Crystal; Symmetry; Case; Method; Remark; Effective mass of electrons [mₑ]; experimental value
ordered In0.5Ga0.5P; Cm; -; PBE; doubtful; 0.22; In0.5Ga0.5P (alloy, F-43m): electron mass 0.092 m_e (film, optically detected cyclotron resonance)
NbAg3Te3S; R3m; -; PBEsol; -; 1.03; -
Ca8P2SbAsI4; P-1; -; PBE; doubtful; 0.49; -
hexagonal molybdenum ditelluride; -; 2D sheet, 2 monolayers; PBE; -; 0.55; -
HgZn3Cd2Mg2Te8; Cm; -; r²SCAN; -; 0.12; -
CsTlTiF6; P3m1; -; PBEsol; doubtful; 7.08; -
ZrPtS2Se2; Pm; -; r²SCAN; doubtful; 0.49; -
Al3ScY2La2O12; P-4; -; PBE+rVV10L; -; 0.72; -
CaPbZrHfO6; R3m; -; PBEsol; doubtful; 0.44; -
CdAlGaS4 (cadmium aluminum gallium sulfide); I-4; -; PBEsol; -; 0.23; -
ZrNCl; R-3m; sheet, 2 layers; r²SCAN+D3(BJ); -; 0.54; -
SnSb2Se2Te2; R3m; 2D sheet, 1 ML; rVV10; -; 0.10; -
Al4P2AsSb; Pm; -; revTPSS; -; 0.30; -
Ga3Te2Se; Cm; -; r²SCAN+D3(BJ); -; 0.24; -
24H-cadmium iodide; -; 2D sheet, 4 monolayers; optB88-vdW; -; 0.70; -
BaSeS; Cc; -; PBE; -; 0.32; -